First-principles data

At the PET-OMat-S+D3(BJ) (machine-learned potential) level, SnGe5N8 (R-3m) shows a C44 of 137.3 GPa.

At the SevenNet-l3i5 (machine-learned potential) level, CaZnO2 (P-4m2) shows a C44 of 28.73 GPa, a Poisson's ratio (Hill) of 0.394, a polycrystalline longitudinal elastic wave velocity v_l of 5.551 km/s, a transverse sound velocity v_t of the polycrystalline aggregate of 2.324 km/s and a Debye temperature from elastic wave velocities of 317.9 K.

According to PBE, GaInAsBi (R3m, rhombohedral) (remark: doubtful) has a C44 of 19.31 GPa, a Poisson's ratio (Hill) of 0.290, a polycrystalline longitudinal elastic wave velocity v_l of 3.347 km/s, a transverse sound velocity v_t of the polycrystalline aggregate of 1.822 km/s and a Debye temperature from elastic wave velocities of 191.9 K.

At the PBEsol level, B2 cobalt monoaluminide shows a C44 of 153.0 GPa, a Poisson's ratio (Hill) of 0.249, a polycrystalline longitudinal elastic wave velocity v_l of 7.477 km/s, a transverse sound velocity v_t of the polycrystalline aggregate of 4.322 km/s and a Debye temperature from elastic wave velocities of 635.9 K. Experiment gives it a Debye temperature of 630 K (calorimetric, adiabatic low-temperature calorimetry).

At the MACE-MPA-0 (machine-learned potential) level, potassium chromium disulfide (R-3m, rhombohedral) shows a C44 of 35.26 GPa, a Poisson's ratio (Hill) of 0.260, a polycrystalline longitudinal elastic wave velocity v_l of 5.971 km/s, a transverse sound velocity v_t of the polycrystalline aggregate of 3.401 km/s and a Debye temperature from elastic wave velocities of 411.1 K.

According to PET-MAD-S 1.6 (machine-learned potential), Hg2PF (R3m, rhombohedral) has a C44 of 6.00 GPa, a Poisson's ratio (Hill) of 0.421, a polycrystalline longitudinal elastic wave velocity v_l of 2.477 km/s, a transverse sound velocity v_t of the polycrystalline aggregate of 0.916 km/s and a Debye temperature from elastic wave velocities of 108.2 K.

At the r2SCAN level, B1 lanthanum monosulphide shows a C44 of 24.97 GPa, a Poisson's ratio (Hill) of 0.285, a polycrystalline longitudinal elastic wave velocity v_l of 5.039 km/s, a transverse sound velocity v_t of the polycrystalline aggregate of 2.764 km/s and a Debye temperature from elastic wave velocities of 311.6 K. As measured, LaS (Fm-3m) has a Debye temperature of 276 K (calorimetric, low-temperature specific heat).

At the MACE-MPA-0+D3(BJ) (machine-learned potential) level, ScAlO3 (R3c) shows a C44 of 105.7 GPa, a Poisson's ratio (Hill) of 0.259, a polycrystalline longitudinal elastic wave velocity v_l of 8.916 km/s, a transverse sound velocity v_t of the polycrystalline aggregate of 5.085 km/s and a Debye temperature from elastic wave velocities of 786.5 K. In the lab, ScAlO3 (perovskite, Pnma) shows a longitudinal speed of sound of 10.08 km/s (isotropic aggregate value) and a transverse speed of sound of 5.72 km/s (isotropic aggregate).

According to rigid-ion Morse (force field), ordered Mg0.5Zn0.5O (P-4m2, tetragonal) has a C44 of 62.61 GPa, a Poisson's ratio (Hill) of 0.385, a polycrystalline longitudinal elastic wave velocity v_l of 6.519 km/s, a transverse sound velocity v_t of the polycrystalline aggregate of 2.818 km/s and a Debye temperature from elastic wave velocities of 415.4 K.

According to PET-OMat-S (machine-learned potential), ordered In0.5Al0.5Sb (P3m1, trigonal) has a C44 of 18.48 GPa.

According to SevenNet-0 (machine-learned potential), LuBiAl2O6 (P4/mmm, tetragonal) has a C44 of 111.8 GPa, a Poisson's ratio (Hill) of 0.281, a polycrystalline longitudinal elastic wave velocity v_l of 6.457 km/s, a transverse sound velocity v_t of the polycrystalline aggregate of 3.566 km/s and a Debye temperature from elastic wave velocities of 542.1 K.

According to CHGNet 0.3.0 (machine-learned potential), 2H-gold has a C44 of 5.02 GPa, a Poisson's ratio (Hill) of 0.469, a polycrystalline longitudinal elastic wave velocity v_l of 2.571 km/s, a transverse sound velocity v_t of the polycrystalline aggregate of 0.622 km/s and a Debye temperature from elastic wave velocities of 80.48 K. Experiment gives Au (Fm-3m) a longitudinal speed of sound of 3.24 km/s (approximate) and a Debye temperature of 162 K (calorimetric, limit T to 0 K). Experiment gives Au (phase not stated) a Poisson's ratio of 0.42 (form not known) and a transverse speed of sound of 1200 m/s (from measured elastic properties).

According to PET-MAD-S 1.6 (machine-learned potential), NbCu5 (P6322) has a C44 of 34.59 GPa, a Poisson's ratio (Hill) of 0.352, a polycrystalline longitudinal elastic wave velocity v_l of 5.001 km/s, a transverse sound velocity v_t of the polycrystalline aggregate of 2.391 km/s and a Debye temperature from elastic wave velocities of 342.9 K.

According to SevenNet-0 (machine-learned potential), MgHg7O8 (P3m1) has a C44 of 8.88 GPa.

According to PET-OMat-S+D3(BJ) (machine-learned potential), PbSnI6 (R3, rhombohedral) has a C44 of 5.69 GPa and a Poisson's ratio (Hill) of 0.287.

According to optB88-vdW, elemental lithium (Im-3m, cubic) has a C44 of 11.71 GPa and a Poisson's ratio (Hill) of 0.334. In experiments on Li (Im-3m), the C44 is 8.78 GPa (bcc, single crystal, 298 K) and the Poisson's ratio is 0.359 (bcc).

According to PET-OMat-S (machine-learned potential), Sn3P4 (P63/m, hexagonal) has a C44 of 15.09 GPa.

According to PBEsol, zirconium silicon sulfide (P4/nmm, tetragonal) has a C44 of 88.75 GPa, a Poisson's ratio (Hill) of 0.225, a polycrystalline longitudinal elastic wave velocity v_l of 7.279 km/s, a transverse sound velocity v_t of the polycrystalline aggregate of 4.334 km/s and a Debye temperature from elastic wave velocities of 560.4 K.

According to PET-OMat-S (machine-learned potential), RuRhNi (I4mm, tetragonal) has a C44 of 166.8 GPa, a Poisson's ratio (Hill) of 0.271, a polycrystalline longitudinal elastic wave velocity v_l of 6.085 km/s, a transverse sound velocity v_t of the polycrystalline aggregate of 3.411 km/s and a Debye temperature from elastic wave velocities of 481.3 K.

According to MACE-MPA-0 (machine-learned potential), TiIr2Al (P4/mmm, tetragonal) (in the unit cell of TiCo2Al) has a C44 of 187.5 GPa, a Poisson's ratio (Hill) of 0.338, a polycrystalline longitudinal elastic wave velocity v_l of 6.332 km/s, a transverse sound velocity v_t of the polycrystalline aggregate of 3.131 km/s and a Debye temperature from elastic wave velocities of 453.1 K.

At the MACE-MPA-0 (machine-learned potential) level, SrPdO2 (P4/mmm) (on the lattice of BaPdO2) shows a C44 of 11.05 GPa, a Poisson's ratio (Hill) of 0.295, a polycrystalline longitudinal elastic wave velocity v_l of 3.990 km/s, a transverse sound velocity v_t of the polycrystalline aggregate of 2.150 km/s and a Debye temperature from elastic wave velocities of 279.4 K.

According to vdW-DF-C09, beta′-CdAg has a C44 of 67.71 GPa and a Poisson's ratio (Hill) of 0.377.

At the PET-MAD-S 1.6 (machine-learned potential) level, In4B3P7 (R3m) shows a C44 of 36.74 GPa, a Poisson's ratio (Hill) of 0.294, an empirical-model Hv of 6.096 GPa, a polycrystalline longitudinal elastic wave velocity v_l of 5.642 km/s, a transverse sound velocity v_t of the polycrystalline aggregate of 3.045 km/s and a Debye temperature from elastic wave velocities of 377.2 K.

According to MACE-MPA-0 (machine-learned potential), CsTlNb2O7 (P4/mmm, tetragonal) has a C44 of 5.85 GPa.